DFT results

formula  symmetry  case  lab value  theory  static εr
aluminium fluoride (AlF₃)  Pm3̄m, No. 221  biaxial ε∥ = +0.75%, (111) plane  unstrained AlF3 (R-3c): static permittivity = 6  DFT (PBEsol)  5
KTaO3  Pm-3m  -4.5% uniaxial strain along [111], other dimensions held  unstrained KTaO3 (cubic perovskite, Pm-3m): static permittivity = 4000 (ceramic, 10 K, LCR meter dielectric spectroscopy)  DFT (r2SCAN)  117
Sn2GeSiO8  Cmmm  +1.2% uniaxial strain along [001]  -  DFT (PBEsol)  14
fluorite-type barium fluoride  -  -  static permittivity = 7.32 (292 K, 500 Hz to 100 GHz)  DFT (PBE)  9